| compound | symmetry | system | measured | method | remark | result |
|---|---|---|---|---|---|---|
| hexagonal Mg2LaTe3F | P-6m2 | +2.4% biaxial strain in the (0001) plane, other dimensions held | - | DFT-PBEsol | - | lowest optical phonon at the zone centre (negative if imaginary) 59.11 cm⁻¹; mean electronic relative permittivity 8.625 |
| YScInN3 | P3m1 | - | - | DFT (LDA) | - | bulk modulus 198 GPa |
| SrV2TlO6 | P4/mmm | - | - | DFT-r2SCAN | - | magnetic moment 0.11 μB per atom |
| rhombohedral LiFe6SnGe3 | R3m | -1.6% biaxial strain in the (0001) plane | - | DFT-PBE | - | density of states within about 0.4 eV of the Fermi level 0.760 states/eV per atom; spin polarisation near the Fermi level -37.01 %; largest spin moment on one atom 2.052 μB; energy relative to the unstrained cell 5.888 meV/atom; mean in-plane stress, positive in tension -4.157 GPa |
| trigonal ordered In0.375Al0.625N | P3m1 | +3% uniaxial strain along [0001] | - | PBE0@PBE | - | computed band gap 1.88 eV |
| InB3P4 | P-43m | - | - | MACE-MPA-0 (machine-learned potential) | - | Vickers hardness (empirical estimate) 6.481 GPa; longitudinal speed of sound in a polycrystal 6.669 km/s; transverse speed of sound in a polycrystal 3.358 km/s; elastic Debye temperature 456.8 K |
| Rb2PtH4 | I4/mmm | - | - | DFT-PBEsol | - | density 4.350 g/cm³; mean distance to the nearest neighbour 2.020 Å; lattice constant a 5.908 Å; lattice constant c 8.094 Å; mean distance from the Rb site to its 8 nearest neighbours 2.941 Å |
| hexagonal Ta2VC3 | P-6 | on the lattice of Ta2VN3 | - | r²SCAN+rVV10 | - | computed band gap 0.00 eV |
| PbSi2C3 | I-4m2 | - | - | DFT-PBEsol | - | shear modulus (Hill average) 120.5 GPa; Young's modulus (Hill average) 293.8 GPa; elastic constant C11 378.9 GPa; elastic constant C12 36.76 GPa; elastic constant C13 116.2 GPa |
| AlGaO3 | R-3 | +3% biaxial strain in the (0001) plane, other dimensions held | AlGaO3 (alloy, R-3c): band gap 6.45 eV (film, XPS energy-loss onset) | DFT-PBEsol | - | computed band gap 3.30 eV |
| BaCaTi2O6 | P4/mmm | +5.4% shear strain between [110] and [001] | - | DFT-PBE | doubtful | hole mass (harmonic mean over directions) 1.236 m_e |
| orthorhombic IrCo3 | Pmm2 | - | - | DFT-PBEsol | doubtful | magnetic moment 1.28 μB per atom |
| rhombohedral La4ZrSi2O12 | R-3 | -2.4% biaxial strain in the (0001) plane | - | HSE06@PBE | - | computed smallest direct gap 6.121 eV |
| cubic BaTiO3 | Pm-3m | started as Pm-3m | a = 4 Å (cubic perovskite), density 6.02 g/cm³ (cubic) | DFT-r2SCAN | - | lattice constant a 3.994 Å; density 6.078 g/cm³; mean distance to the nearest neighbour 2.162 Å; shortest distance from Ti to another atom 1.997 Å |
| hexagonal NbP | P-6m2 | - | NbP (I41md): bulk modulus 207 GPa (synchrotron XRD in a diamond anvil cell) | DFT-PBE | - | bulk modulus 185 GPa |
| orthorhombic WVO4 | Immm | - | - | DFT-PBEsol | - | volume 10.4 Å³ per atom |
| orthorhombic CoCuO4 | Amm2 | - | - | rev-vdW-DF2 | - | formation energy -0.58 eV per atom |
| LaNiAg | P-62m | - | - | DFT-PBEsol | - | density of states within about 0.2 eV of the Fermi level 0.572 states/eV per atom |
| Cd5S4Te | I4/m | - | - | SevenNet-l3i5 (machine-learned potential) | - | elastic constant C44 25.41 GPa; Poisson's ratio (Hill average) 0.313; longitudinal speed of sound in a polycrystal 4.006 km/s; transverse speed of sound in a polycrystal 2.090 km/s; elastic Debye temperature 246.3 K |
| K2TaBiO6 | Fm-3m | on the lattice of K2TaNbO6 | - | DFT-PBEsol | - | mean electronic relative permittivity 5.187; long-wavelength refractive index (mean over directions) 2.277; birefringence (extraordinary less ordinary index) 0.000 |
| trigonal VMoAs2 | P3m1 | - | - | PET-OMat-S (machine-learned potential) | - | formation energy -0.32 eV per atom |
| orthorhombic CoGe2 | Cmce | -1% uniaxial strain along [010] | unstrained CoGe2 (face-centered orthorhombic): density 7.5 g/cm³ | DFT-PBEsol | - | lattice constant a 10.80 Å; lattice constant b 5.541 Å; lattice constant c 5.615 Å; density 8.074 g/cm³; mean distance to the nearest neighbour 2.439 Å; shortest distance from Co to its first shell of neighbours 2.436 Å |
| Cu3Al5 | Pmm2 | -1.5% uniaxial strain along [001] | - | PET-OMat-S (machine-learned potential) | - | energy relative to the unstrained cell 0.953 meV/atom; uniaxial stress, positive in tension -1.549 GPa |
| orthorhombic CdFeCr2O6 | Pmc2_1 | - | - | DFT-r2SCAN | - | largest spin moment on one atom 4.070 μB |
| trigonal VI2 | P-3m1 | - | - | LDA+U | - | hole mass (harmonic mean over directions) 2.015 m_e; largest spin moment on one atom 2.713 μB |
| alpha-PbO | P4/nmm | -1% biaxial strain in the (001) plane | - | PET-OMat-S+D3(BJ) (machine-learned potential) | - | energy relative to the unstrained cell 1.461 meV/atom; mean in-plane stress, positive in tension -1.194 GPa |
| fluorite-type SnO2 | Fm-3m | - | SnO2 (tetragonal, P42/mnm): density 6950 kg/m³ (293 K) | DFT-PBEsol | - | density 7.580 g/cm³; mean distance to the nearest neighbour 2.205 Å; lattice constant a 5.092 Å; mean distance from the Sn site to its 8 nearest neighbours 2.205 Å |
| MoTe2 | - | sheet, +3% biaxial strain in its plane | - | DFT-HSE06 | - | computed smallest direct gap 1.313 eV |
| FeCoNi6 | R-3m | - | - | PET-OMat-S (machine-learned potential) | - | lowest optical phonon at the zone centre (negative if imaginary) 81.94 cm⁻¹ |
| La5ScO9 | P3m1 | - | - | MACE-MPA-0+D3(BJ) (machine-learned potential) | without LO-TO splitting | highest zone-center phonon 590 cm⁻¹ |
| Mg4Zn3O7 | C2/m | C2/m order with 48% unlike pairs | - | MACE-MPA-0 (machine-learned potential) | - | volume 9.9 Å³ per atom |
| MgZnSe2 | P-4m2 | +1% biaxial strain in the (100) plane | - | DFT-PBEsol | - | computed band gap 1.50 eV |